NbVO$_4$ (I4$_1$md, #109) was studied in PET-OMat-S (machine-learned potential), where its c$_{44}$ equals 60.98 GPa, its VRH Poisson's ratio equals 0.326, its polycrystalline longitudinal elastic wave velocity v$_l$ equals 7.737 km/s, its polycrystalline transverse sound velocity equals 3.931 km/s and its Debye temperature from elastic constants equals 578.7 K.

strontium zinc tungstate (P2$_1$/c, #14) (uniaxially strained by +0.75% along [010]) was studied in HSE06@PBE, where its calculated lowest direct band-gap energy E$_{dir}$ equals 5.147 eV.

Within PBEsol, PbSn$_4$Te$_5$ (I4/mmm, #139) (uniaxially strained by +3% along [100]) is found to have a c-axis lattice parameter of 31.58 angstrom, a ρ of 6.857 g/cm3, an average nearest-neighbor distance ⟨d$_{NN}$⟩ of 3.142 angstrom, a shortest Sn–neighbor distance in the first coordination shell of 3.126 angstrom, a longest Sn bond length in the first coordination shell of 3.183 angstrom and an average lateral strain of -0.903 %.

Within PBE+D3(BJ), VAsCl (Amm2, #38) (-3% (100) biaxial strain) is found to have an a-axis lattice constant of 13.43 angstrom, a b lattice parameter of 3.025 angstrom, a c-axis lattice parameter of 4.981 angstrom, a ρ of 5.296 g/cm3, an average nearest-neighbor distance ⟨d$_{NN}$⟩ of 2.457 angstrom and a shortest As–neighbor distance in the first coordination shell of 2.563 angstrom.

Within PBEsol, Ga2Al2Sb3P (P3m1) (+1.5% biaxial strain in the (0001) plane) is found to have an a-axis lattice constant of 4.269 angstrom, a c-axis lattice parameter of 13.78 angstrom, a ρ of 4.503 g/cm3, an average nearest-neighbor distance ⟨d$_{NN}$⟩ of 2.558 angstrom, a shortest Al–neighbor distance in the first coordination shell of 2.535 angstrom and a longest Al bond length in the first coordination shell of 2.687 angstrom.

Cd2SeTe (P3m1) was studied in PBE (remark: doubtful: the gap is so narrow that the bands may be crossed or inverted), where its calculated lowest direct band-gap energy E$_{dir}$ equals 0.124 eV.

Within MACE-MPA-0 (machine-learned potential), Ti$_7$NiSi$_8$ (Cm, #8) is found to have a volume of 14 A^3/atom.

ruthenium was studied in PBEsol, where its bulk modulus equals 346 GPa. As measured, Ru (P63/mmc) has a bulk modulus of 321 GPa (hexagonal).

Within PBEsol, TaNbO5 (Pmn21) (-1.5% uniaxial strain along [001]) is found to have a calculated band gap of 2.3 eV.

Within SevenNet-l3i5+D3(BJ) (machine-learned potential), Sr$_3$HfTiO$_7$ (I4mm, #107) (+2.4% (001) biaxial strain, out-of-plane dimension fixed) is found to have a strain energy E$_s$ of 16.04 meV per atom and an average of the two in-plane principal stresses (tension taken as positive) of 7.247 GPa.

silver was studied in PBE, where its electronic density of states near the Fermi level (within about 0.2 eV) equals 0.275 states/eV per atom, its mean Fermi speed equals 13.90 10⁵ m/s, its VRH shear modulus G equals 27.13 GPa, its aggregate Young's modulus Y (VRH) equals 74.09 GPa, its c$_{11}$ equals 111.0 GPa and its c$_{12}$ equals 81.84 GPa. Measurements on Ag (Fm-3m) find a shear modulus of 30 GPa (fcc), a Young's modulus of 83 GPa (bulk reference value), a C11 of 124 GPa (A1, single crystal, 298 K, adiabatic) and a C12 of 93.4 GPa (fcc, 298 K).

Within LDA, AuZr$_2$ (I4/mmm, #139) is found to have an a-axis lattice constant of 3.246 angstrom, a c-axis lattice parameter of 11.43 angstrom, a ρ of 10.47 g/cm3 and an average nearest-neighbor distance ⟨d$_{NN}$⟩ of 2.932 angstrom. Experiment gives AuZr2 (I4/mmm) a = 3.28, c = 11.6 Å (C11b).

Within PBEsol, CsAlSTe (Pmm2, #25) is found to have a formation energy from the elements of -0.8 eV/atom.

Within GW (G0W0 from PBE), PbZrS$_3$ (P4mm, #99) is found to have a calculated band gap of 1.7 eV.

Within Stillinger-Weber (force field), ordered CdS$_{0.5}$Se$_{0.5}$ (P3m1, #156) (-0.5% (0001) biaxial strain) is found to have a volume of 26 A^3/atom.

MoSSe (P-6m2) (+0.5% uniaxial strain along [0001]) was studied in GFN1-xTB (tight binding) (remark: doubtful: it relaxed to a cell whose proportions differ from the given one's by over 8%), where its strain energy E$_s$ equals 0.124 meV per atom and its uniaxial stress (tension positive) equals 0.389 GPa.

Within r2SCAN, VCuO4 (Imma) (+3% uniaxial strain along [001]) is found to have a strain energy E$_s$ of 1.207 meV per atom and a uniaxial stress (tension positive) of 1.569 GPa.

Within PBE, LaMgBiSb (P4/nmm, #129) is found to have a c$_{33}$ of 69.54 GPa and a c$_{44}$ of 26.71 GPa.

K2SiF6 (Fm-3m) was studied in GW (G0W0 from PBE), where its calculated lowest direct band-gap energy E$_{dir}$ equals 12.41 eV. In experiments on it, the optical gap is 9.6 eV (powder, 7.3 K, exciton peak in synchrotron VUV luminescence excitation spectrum).

Ba$_2$ScVN$_4$ (P4mm, #99) was studied in PET-OMAD-S (machine-learned potential), where its lowest zone-center optical phonon frequency (negative if imaginary) equals 93.64 cm⁻¹.

Y$_2$Sc$_3$InP$_6$ (Cm, #8) was studied in PBE, where its electronic density of states near the Fermi level (within about 0.4 eV) equals 0.173 states/eV per atom.

Within PBEsol, Mo$_6$IrPt (Pm-3, #200) is found to have a volume of 15 A^3/atom.

Within r²SCAN+rVV10, MoVS$_2$Se$_2$ (P-6m2, #187) is found to have an electronic density of states near the Fermi level (within about 0.2 eV) of 0.273 states/eV per atom, a spin polarisation of the electronic states near the Fermi level of -46.06 % and a maximum site-projected spin moment of 0.965 μ_B.

Within PBE+D3(BJ), indium sulfide (R-3m, #166) (-1.5% (0001) biaxial strain) is found to have an a-axis lattice constant of 3.752 angstrom, a c-axis lattice parameter of 26.72 angstrom, a ρ of 4.982 g/cm3, an average nearest-neighbor distance ⟨d$_{NN}$⟩ of 2.569 angstrom, a shortest In–neighbor distance in the first coordination shell of 2.509 angstrom and a longest In bond length in the first coordination shell of 2.809 angstrom. As measured, unstrained In2S3 (β, I41/amd) has a density of 4.61 g/cm³.